| Formula | Symmetry | System | Functional | Remark | Calculated band gap [eV] | observed |
|---|---|---|---|---|---|---|
| monoclinic Al3PAsSb | Cm | keeping the Ga3PAsSb lattice | DFT (LDA) | - | 0.78 | - |
| rock-salt NaF | Fm-3m | - | GW (G0W0 from LDA) | - | 10.67 | band gap 11.5 eV (approximate) |
| tetragonal GaAl3P2Sb2 | P-4m2 | (001) biaxial strain, ε = +2% | DFT (PBE) | - | 0.72 | - |
| trigonal InGaAl2N4 | P3m1 | (0001) biaxial strain, ε = -2% | DFT (PBE) | - | 1.09 | - |
| SnSi2O6 | C2 | - | PBE0 | - | 5.80 | - |
| TiOCl | - | 2D sheet | HSEsol | - | 0.00 | - |
| trigonal Tl8TeS3Se4 | P3m1 | - | r2SCAN+D3(BJ) | doubtful: the gap is so narrow that the bands may be crossed or inverted | 0.07 | - |
| tetragonal Pb2RuSnO6 | P4/mmm | at 15 GPa | DFT (PBEsol) | - | 0.00 | - |
| rhombohedral Sr2NCl | R-3m | - | DFT (PBE) | - | 1.92 | - |
| orthorhombic InGaPAs | Pmn2_1 | (001) biaxial strain, ε = +2% | PBEsol+D3(BJ) | doubtful: the gap is so narrow that the bands may be crossed or inverted | 0.07 | - |
| Hg2SeTe | P3m1 | - | PBEsol0 | doubtful: the k-mesh, or the interpolation on it, may be too coarse | 0.63 | - |
| trigonal Sn5S7Se3 | P3m1 | ordered P3m1 structure with 30% unlike-atom pairs | WC | - | 0.65 | SnS1.4Se0.6 (alloy, P-3m1): band gap 1.65 eV (300 K, optical absorption) |
| Y3TlZnP4 | P-43m | at 2 GPa | HSE06@PBE | - | 1.28 | - |
| orthorhombic InAu3O2 | Pmma | +1.5% uniaxial strain parallel to [001] | rev-vdW-DF2 | - | 0.00 | - |
| tetragonal Sr2TiNbO6 | P4/mmm | (001) biaxial strain, ε = +3% | revTPSS | - | 0.00 | - |
| orthorhombic CoNi3Si8 | Pmmm | strained +1.12% in shear between [001] and [100] | RPBE | - | 0.00 | - |
| trigonal Sc2Ge2Te5 | P-3m1 | - | B3LYP | - | 1.54 | - |
| trigonal Al3PAs2 | P3m1 | (11-20) biaxial strain, ε = +1% | HSE06@PBE | - | 1.99 | - |
| cubic ScVMnOs | F-43m | - | PBE+rVV10L | doubtful | 0.00 | - |
| orthorhombic SbB3P4 | Amm2 | - | DFT (r2SCAN) | - | 0.00 | - |
| rhombohedral Al2PSb | R3m | ε_biax = +1.6% in the (0001) plane, all other strains zero | revPBE | - | 0.41 | - |
| Ga2TeSe | - | 2D sheet | hybrid DFT (HSE06) | - | 1.99 | - |
| tetragonal KLaZr2O6 | I-42m | - | DFT (PBEsol) | - | 3.60 | - |
| monoclinic In2GaPAs2 | Cm | - | SCAN | - | 0.45 | - |
| trigonal MgCdHgS3 | P3m1 | - | HSE06@PBE | - | 1.70 | - |
| CaH2O2 | - | 2D sheet, keeping the CdH2O2 lattice | DFT (r2SCAN) | - | 4.47 | - |
| InSe | - | sheet, -1% biaxial strain in its plane | hybrid DFT (HSE06) | - | 2.37 | - |
| Ti2CN | Pmmn | +0.8% uniaxial strain along [010] | DFT (PBEsol) | - | 0.00 | - |
| tetragonal YTaO4 | P-4m2 | - | hybrid DFT (HSE06) | - | 3.94 | YTaO4 (phase not stated): optical gap 5.0 eV (luminescence excitation spectrum) |
| GeSiO4 | P2/c | +2% biaxial strain in the (001) plane | HSE06@PBE | - | 4.40 | - |
| triclinic AlTaO4 | P-1 | ordered P-1 structure with 71% unlike-atom pairs | PBE0@PBE | - | 6.75 | - |
| sinoite (Si2N2O) | - | (001) biaxial strain, ε = -1% | HSE06@PBE | - | 6.81 | - |